Crystal	Symmetry	System	Theory	Remark	Result	expt.
zinc-blende silver monoiodide	-	-	r2SCANh	-	calculated min. direct gap 2.47 eV	band gap = 2.82 eV (sphalerite, 300 K, direct)
yttrium scandium aluminium garnet (Y<sub>3</sub>Sc<sub>2</sub>Al<sub>3</sub>O<sub>12</sub>)	Ia-3d	-	r2SCAN0	-	cell parameter a 12.276 Å	a = 12.271 Å (garnet)
Tl<sub>2</sub>Hg<sub>3</sub>Te<sub>4</sub>	C2/c	-	PBE0	-	formation enthalpy -0.30 eV atom⁻¹	-
silver pyrovanadate (Ag<sub>4</sub>V<sub>2</sub>O<sub>7</sub>)	Pbca	-	revPBE	it relaxed far from the starting structure	cell parameter a 12.070 Å; b-axis lattice constant 16.905 Å; unit cell dimension c 20.203 Å	-
rock-salt AgCl	Fm-3m	-	HSEsol	-	calculated E<sub>g</sub> 2.22 eV	band gap = 3.25 eV (indirect)
orthorhombic dinickel silicide	-	-	r2SCAN0	-	cell parameter a 5.041 Å; b-axis lattice constant 3.616 Å; unit cell dimension c 6.876 Å	a = 5.001, b = 3.727, c = 7.054 Å (powder, Guinier X-ray diffraction, on the paper's own axes)
CsCl-type thallium monoiodide	-	-	r2SCAN0	-	TO(Γ) frequency 24.4 1/cm	zone-centre TO phonon = 52 cm⁻¹ (CsCl type)
CsCl-type LaMg	-	-	PBEsol	-	cell parameter a 3.910 Å	a = 3.97 Å (CsCl type)
KTP-type thallium titanyl phosphate	-	-	r2SCAN0	-	calculated E<sub>g</sub> 5.01 eV	-
caesium antimony bromide (Cs<sub>3</sub>Sb<sub>2</sub>Br<sub>9</sub>)	P-3m1	-	r2SCAN+D4	-	formation enthalpy -1.34 eV atom⁻¹	-
Gd3Ga5O12	Ia-3d	-	BEEF-vdW	-	site-resolved spin magnetic moment of Gd 6.85 Bohr magnetons	-
CaPtO3	Cmcm	-	vdW-DF2	-	single-crystal elastic constant C33 269 GPa; single-crystal elastic constant C44 59.2 GPa; single-crystal elastic constant C66 65.9 GPa	-
beryllium dibromide (BeBr<sub>2</sub>)	Ibam	-	BEEF-vdW	-	calculated min. direct gap 5.48 eV	-
cubic perovskite caesium tin chloride	-	on the r2SCAN+rVV10 structure	HSE06 with spin-orbit coupling	-	calculated E<sub>g</sub> 0.78 eV	band gap = 2.83 eV (cubic perovskite, powder, 300 K, UV-visible diffuse reflectance)
GdAgGe	P-62m	-	PBE+D3	-	site-resolved spin magnetic moment of Gd 6.98 Bohr magnetons	-
millerite (NiS)	R3m	-	vdW-DF2	-	formation enthalpy -0.34 eV atom⁻¹	formation enthalpy = -82 kJ/mol (millerite, 298.15 K)
tarapacaite (dipotassium chromate)	-	-	PET-OMATPES (a learned potential that was trained on r2SCAN), at its own relaxed structure and not DFT's	-	formation enthalpy -2.17 eV atom⁻¹	formation enthalpy = -331.2 kcal/mol (298 K)
MgCr2O4	Cmcm	-	PBEsol, at 300 K with vibrations, on the crystal relaxed again in that	-	volume per atom 9.2 Å³/atom	MgCr2O4 (Fd-3m): volume = 10.32 Å³/atom (293 K, diffraction)
LuNi2B2C	I4/mmm	-	r2SCAN	-	single-crystal elastic constant C11 306 GPa; single-crystal elastic constant C33 334 GPa	C11 = 293.9 GPa (77 K, ultrasonic phase method), C33 = 306.8 GPa (77 K, ultrasonic phase method)
chalcopyrite zinc tin diarsenide	-	-	r2SCANh	-	Debye temperature T<sub>D</sub> 292 K	Debye temperature = 271 K (from data near 4 K, thermal conductivity)
LiGaO2	Pna21	-	B3LYP	-	bulk modulus 91 GPa	-
chalcopyrite copper thiogallate	-	-	RPBE	-	formation enthalpy -0.53 eV atom⁻¹	-
Cs<sub>2</sub>Ba<sub>3</sub>(P<sub>2</sub>O<sub>7</sub>)<sub>2</sub>	P2<sub>1</sub>2<sub>1</sub>2<sub>1</sub>	-	r2SCAN+rVV10	-	formation enthalpy -2.89 eV atom⁻¹	-
plumbous fluoride (PbF<sub>2</sub>)	Fm-3m	on the r2SCAN structure	r2SCAN with independent particles and G0W0's gap, where absorption reaches 1 per μm	by direct transitions alone, 0.16 eV above the indirect gap	calculated optical gap 7.29 eV	band gap = 5.0 eV (CaF2 type, approximate)
zircon-type terbium(III) phosphate	-	-	HSEsol	the highest polar mode's	TO(Γ) frequency 1088 1/cm	-
Zn<sub>2</sub>Te<sub>3</sub>O<sub>8</sub>	C2/c	-	r2SCAN	-	volume per atom 14.8 Å³/atom	volume = 14.82 Å³/atom (diffraction)
B33 ZrNi	-	-	vdW-DF3-opt2	-	formation enthalpy -0.51 eV atom⁻¹	formation enthalpy = -101 kJ/mol (298 K, direct synthesis calorimetry)
CdSb	Pbca	-	r2SCAN0	-	formation enthalpy -0.17 eV atom⁻¹	formation enthalpy = -14.4 kJ/mol (298 K)
dipotassium magnesium dicarbonate (K<sub>2</sub>Mg(CO<sub>3</sub>)<sub>2</sub>)	R-3m	-	HSE06+D3	-	volume per atom 11.7 Å³/atom	-
caesium thiocyanate (CsSCN)	Pnma	-	r2SCAN	-	cell parameter a 8.060 Å; b-axis lattice constant 6.307 Å; unit cell dimension c 8.409 Å	a = 7.978, b = 6.332, c = 8.332 Å (diffraction, on the paper's own axes)
Na<sub>7</sub>Co<sub>2</sub>O<sub>6</sub>	C2/c	-	r2SCAN+rVV10	-	calculated E<sub>g</sub> 0.00 eV	-
manganomanganic oxide (Mn<sub>3</sub>O<sub>4</sub>)	I4<sub>1</sub>/amd	-	PBE0	-	frequency of the highest optical mode at Γ with LO–TO splitting 726 1/cm	-